Crystal, Symmetry, Case, Functional, E_vac − E_VBM [eV], measured
antifluorite K2Te (110) surface, -, "K2Te termination above K2Te, from the bulk band edges", r²SCAN+rVV10, 4.45, -
NaBr·2H2O (001) surface, P2_1/c, "Na termination above H, from the bulk band edges", r²SCAN+rVV10, 7.26, -
BaMnSbF (102) surface, P4/nmm, "MnF termination above Sb, from the bulk band edges", r²SCAN+rVV10, 3.67, -
MgCdTe2, I-42d, "(102) surface, ending in MgCdTe2 over MgCdTe2, from the bulk band edges", r²SCAN+rVV10, 5.87, -
Cd7ZnTe8, F-43m, "(110) surface, ending in Cd3ZnTe4 over Te, from the bulk band edges", HSE06 hybrid DFT, 5.75, -
BaMn(CO3)2 (01-12) surface, R-3, "O termination above C, O, O and BaMn, from the bulk band edges", r²SCAN+U, 6.34, -
K2V3O8 fresnoite (100) surface, -, "K termination above O and VO, from the bulk band edges", HSE06 hybrid DFT, 6.18, -
Ba3AlO4F (011) surface, Pnma, "F termination above Ba, from the bulk band edges", r2SCAN meta-GGA, 3.71, -
AgCoS2 (01-15) surface, R-3m, "a half-occupied layer of Ag termination above S, from the bulk band edges", r2SCAN meta-GGA, 5.35, -
CrVMo2O6 (11-20) surface, R3, "O termination above O and O, from the bulk band edges", r²SCAN+U, 5.21, -
BaFe2Se3 (100) surface, Pm, "Se termination above Ba, from the bulk band edges", r²SCAN+rVV10, 5.18, -
(NH4)2VOF4 (110) surface, Pna2_1, "H (out of NH2O) termination above NHO (out of NH2O) and HF, from the bulk band edges", HSE06 hybrid DFT, 6.33, -
SnPO3F (121) surface, P2_1/c, "2 O termination above O, from the bulk band edges", HSE06 hybrid DFT, 7.09, -
Ca3Ti2O7 (100) surface, I4/mmm, "Ca3Ti2O7 termination above Ca3Ti2O7, from the bulk band edges", r2SCAN meta-GGA, 5.14, -
pyroxene-type BiGaO3 (001) surface, -, "a half-occupied layer of O termination above Ga, from the bulk band edges", HSE06 hybrid DFT, 7.08, -
La3NbO7 (110) surface, C222_1, "O termination above 2 O, from the bulk band edges", HSE06 hybrid DFT, 6.54, -
phenacite-type Li2MoO4 (10-11) surface, -, "O (out of LiO) termination above Li, Li, O, Mo, O, O and O, from the bulk band edges", HSE06 hybrid DFT, 8.78, -
La5O2NS4 (201) surface, C2/m, "S termination above O, from the bulk band edges", r2SCAN meta-GGA, 4.99, -
rhombohedral SbI3 (0001) surface, R-3, "3 I termination above 2 Sb, from the bulk band edges", r²SCAN+rVV10, 6.16, -
MnPS3 (011) surface, C2/m, "a half-occupied layer of S termination above a half-occupied layer of S, MnP, a half-occupied layer of S and 2 S, from the bulk band edges", HSE06 hybrid DFT, 6.48, -
Na2Mn3Cl8 (0001) surface, R-3m, "Na termination above 4 Cl, from the bulk band edges", r²SCAN+U, 5.52, -
CaFe2O4-type SrY2O4 (100) surface, -, "a half-occupied layer of Sr termination above O, O, Y2O, O, O, Y2O, O, O, 2 Sr and O, from the bulk band edges", HSE06 hybrid DFT, 4.86, -
BaCu4S3, Cmcm, "(150) surface, ending in half a plane of Cu over BaS3, from the bulk band edges", HSE06 hybrid DFT, 4.19, -
Ge2SeS (012) surface, Pmc2_1, "S termination above Se and Ge, from the bulk band edges", r²SCAN+rVV10, 5.51, "Ge2SeS (alloy, Pnma): ionisation energy 5.6 eV (XPS)"